| crystal | symmetry | system | theory | remark | result | measured |
|---|---|---|---|---|---|---|
| (1 1 4)-oriented Nb<sub>3</sub>V<sub>5</sub> surface | Cmmm | - | DFT (r2SCAN) | - | surface energy 2.23 J/m^2 | - |
| (1 1 0)-oriented Ti<sub>3</sub>Sn<sub>2</sub>O<sub>10</sub> surface | P-42<sub>1</sub>m | against: TiO2 | band alignment in G0W0 (on r2SCAN's bands) | - | E<sub>v</sub>(rutile TiO<sub>2</sub>) − E<sub>v</sub> at the G0W0 level 0.17 eV | - |
| BaIn2Sb4 | Pnma | - | r2SCAN+rVV10 | - | ρ<sub>calc</sub> 6.20 g cm⁻³; E<sub>hull</sub> (compound itself excluded from the hull) 3 meV per atom; energy of cohesion 3.15 eV per atom | density = 6.327 g/cm³ (orthorhombic, calculated from lattice parameters) |
| (10-110)-oriented Zr<sub>4</sub>TiC<sub>5</sub> surface | R-3m | slab: large | DFT (r2SCAN) | - | F adsorption energy (r2SCAN) -0.913 eV | - |
| Mg<sub>2</sub>PN<sub>3</sub> | Cc | - | r2SCAN+U, scaled to measurement | - | Mn²⁺ emission energy (r2SCAN+U) 1.85 eV | - |
| (1 1 -2)-oriented LaBi<sub>3</sub>Ni<sub>4</sub>O<sub>12</sub> surface | P1 | - | r2SCAN+U+rVV10 | may be polar | surface energy 1.35 J/m^2 | - |
| strontium stannate (SrSnO<sub>3</sub>) | R-3 | - | hybrid DFT (HSE06) | - | calculated band gap E<sub>g</sub> 4.51 eV | SrSnO3 (perovskite, Pnma): optical gap = 4.06 eV |
| LaPdP | P6<sub>3</sub>/mmc | - | DFT (r2SCAN) | - | E<sub>form</sub> -1.44 eV per atom | - |
| Bi<sub>3</sub>SbTe<sub>6</sub> | P2<sub>1</sub>/m | Se interstitial defect (Se<sub>i</sub>) | r2SCAN+rVV10, against HSE06's band edges | - | donor ionisation energy (E<sub>C</sub> − E<sub>D</sub>) 0.73 eV; distance of the deepest charge transition level from the closer band edge 0.22 eV | - |
| Sc<sub>2</sub>Br<sub>3</sub> | C2/m | - | vdW-DF3-opt2 | - | ρ<sub>calc</sub> 4.00 g cm⁻³; E<sub>hull</sub> (compound itself excluded from the hull) -14 meV per atom | - |
| TmCo2Ge2 | I4/mmm | - | DFT (r2SCAN) | 4f moments left out | total magnetic moment per atom 0.00 Bohr magnetons per atom | - |
| (1 0 2)-oriented Ti<sub>5</sub>GeSi<sub>2</sub> surface | I4/mcm | - | DFT (r2SCAN) | - | electron work function 3.98 eV | - |
| Ag<sub>3</sub>SnP<sub>7</sub> | P2<sub>1</sub>/m | - | a search for surface states (r2SCAN) | - | calculated in-gap extent of unoccupied surface states below the bulk CBM 0.08 eV; calculated extent of occupied surface states into the band gap 0.07 eV; calculated total extent of surface states into the band gap 0.15 eV | - |
| CuIn3Se5 | P1 | - | hybrid DFT (HSE06) | - | atomic volume 27.7 A^3/atom | - |
| ScNbNi6 | P63/mmc | (0001) surface | RPBE | on the ScNi3 side of (0001), with the saddle 0.07 eV below the gas | dissociative adsorption barrier of gas-phase H<sub>2</sub>O (RPBE) 0.00 eV | - |
| (1 0 0)-oriented Sr<sub>2</sub>Ag<sub>2</sub>Al surface | Immm | - | DFT (r2SCAN) | on (100), N next to Sr, H to Ag | adsorption energy ΔE<sub>ads</sub> of NH<sub>3</sub> dissociated into neighboring fragments, calculated with r2SCAN -1.43 eV | - |
| (01-11)-oriented Sc<sub>2</sub>MoO<sub>6</sub> surface | P321 | - | DFT (r2SCAN) | - | surface energy 0.98 J/m^2 | - |
| RbMoSbO<sub>6</sub> | Ima2 | - | hybrid DFT (HSE06) | - | calculated min. direct gap 4.04 eV; calculated energy gap including spin-orbit interaction 3.99 eV; ρ<sub>calc</sub> 4.76 g cm⁻³; E<sub>hull</sub> (compound itself excluded from the hull) -4 meV per atom | - |
| Ba2NbO(PO4)2F | P21 | - | DFT (r2SCAN) | - | E<sub>form</sub> -3.06 eV per atom | - |
| Sb<sub>2</sub>O(SO<sub>4</sub>)<sub>2</sub> | P4<sub>1</sub>2<sub>1</sub>2 | - | DFT-PBEsol | - | atomic volume 14.9 A^3/atom | volume = 14.23 Å³/atom (diffraction) |
| KBaMg2Si2 | P4mm | elements: metals | DFT (r2SCAN) | - | minimum anti-site pair energy -0.02 eV | - |
| CaNd<sub>5</sub>Mg<sub>3</sub> | P6<sub>3</sub>/mcm | - | DFT (r2SCAN) | 4f moments left out | total magnetic moment per atom 0.00 Bohr magnetons per atom | - |
| Ca<sub>8</sub>Al<sub>8</sub>O<sub>19</sub> | Cm | - | hybrid DFT (HSE06) | - | atomic volume 11.6 A^3/atom | - |
| PbZr4S8 | R-3m | - | DFT (r2SCAN) | - | atomic volume 25.1 A^3/atom | - |